PBEsol gives HfTiSiGe in Cmm2 a V/N of 16 Å^3/atom.
PBEsol gives OsRu$_2$Ti$_3$ in P$\bar{3}$m1 a V/N of 14 Å^3/atom.
Measurements on MoC (WC type, P-6m2) at ambient pressure find a density of 8.774 g/cm³ (298 K, theoretical, from lattice constants). Measurements on MoC (γ, WC type, P-6m2) at ambient pressure find a = 2.9, c = 2.82 Å (phase in sintered diamond-Mo composite, X-ray diffraction). PBEsol gives WC-type MoC (at 2.5 GPa) an a-axis length of 2.886 angstrom, a cell parameter along the c axis of 2.802 angstrom, a volumetric mass density of 8.867 g cm⁻³, a mean nearest-neighbour distance of 2.177 angstrom, a d$_{min}$(Mo–first shell) of 2.177 angstrom and a longest Mo–neighbour distance in the first coordination sphere of 2.177 angstrom.
PBEsol gives Ga$_2$Hg in Fm$\bar{3}$m (remark: doubtful) a mean carrier speed at the Fermi energy of 11.36 10⁵ m/s.
PBEsol predicts that TiTaC$_2$ in P4/mmm has a V/N of 10 Å^3/atom.
PBEsol gives AlIrCuTi in F$\bar{4}$3m a mean density of states in a window of roughly ±0.2 eV centred on E$_F$ of 0.836 states/eV per atom, a mean carrier speed at the Fermi energy of 2.727 10⁵ m/s, a Hill shear modulus of 58.62 GPa, a polycrystalline Young's modulus (Hill) of 159.9 GPa, a second-order elastic constant C$_{11}$ of 225.2 GPa and a second-order elastic constant C$_{12}$ of 180.2 GPa.
PBEsol gives Mo$_2$WNb in Cmmm an a-axis length of 3.163 angstrom, a unit cell dimension b of 4.489 angstrom, a cell parameter along the c axis of 8.964 angstrom, a volumetric mass density of 12.23 g cm⁻³ and a mean nearest-neighbour distance of 2.714 angstrom.
PBEsol predicts that antifluorite Li$_2$Se (at 2 GPa) has a m$_e$* of 0.36 m₀.
PET-OMAD-S (machine-learned potential) gives rocksalt ScN in Fm$\bar{3}$m (at 3 GPa) a Hill shear modulus of 170.6 GPa, a polycrystalline Young's modulus (Hill) of 400.2 GPa, a second-order elastic constant C$_{11}$ of 436.8 GPa, a second-order elastic constant C$_{12}$ of 87.12 GPa, a second-order elastic constant C$_{44}$ of 167.9 GPa and a Voigt-Reuss-Hill Poisson ratio ν$_{VRH}$ of 0.173.
WC predicts that rocksalt InTe has a mean density of states in a window of roughly ±0.2 eV centred on E$_F$ of 0.463 states/eV per atom, a mean carrier speed at the Fermi energy of 9.969 10⁵ m/s, a polarization-averaged intraband plasma energy of 6.748 eV and a mean ρ$_0$ × λ over crystal directions of 11.84 10⁻¹⁶ Ω m².
PBE predicts that MoC2 in P6/mmm (on the lattice of MoB2) has a mean density of states in a window of roughly ±0.2 eV centred on E$_F$ of 0.704 states/eV per atom and a mean carrier speed at the Fermi energy of 5.814 10⁵ m/s.
In the lab, V3Si (Pm-3n) shows a band gap of 0 eV (a metal, no gap). optB86b-vdW predicts that A15 V3Si in Pm-3n has a computed E$_g$ of 0.0 eV.
LDA gives 211 MAX phase AlV$_2$C (at 3 GPa) a mean density of states in a window of roughly ±0.2 eV centred on E$_F$ of 0.530 states/eV per atom.
PBEsol gives vacancy-ordered double perovskite Cs$_2$TeCl$_6$ in Fm$\bar{3}$m a Hill shear modulus of 6.22 GPa, a polycrystalline Young's modulus (Hill) of 15.71 GPa, a second-order elastic constant C$_{11}$ of 17.62 GPa, a second-order elastic constant C$_{12}$ of 7.81 GPa and a second-order elastic constant C$_{44}$ of 7.28 GPa.
Experiment gives unstrained V (Im-3m) a volume of 13.85 Å³/atom (300 K, diffraction). PET-OMat-S (machine-learned potential) predicts that bcc V (uniaxial strain ∥ [001]: +1%) has a V/N of 13 Å^3/atom.
In experiments on ZnS (phase not stated), the hole mobility is 10 cm²/(V s) (300 K, high purity) and the hole mobility is 10 cm²/(V s) (300 K, high-purity). In experiments on ZnS (β, zincblende, F-43m), the hole mobility is 10 cm²/(V s). PBEsol on HSE06 bands + spin-orbit coupling predicts that wurtzite ZnS in P63mc has a μ$_h$,ab (300 K) of 46.13 cm2/V·s, an out-of-plane (c-axis) hole mobility at 300 K of 30.81 cm2/V·s, a μ$_h$ along the stress axis at 300 K of 30.81 cm2/V·s and an average hole mobility perpendicular to the stress at 300 K of 46.13 cm2/V·s.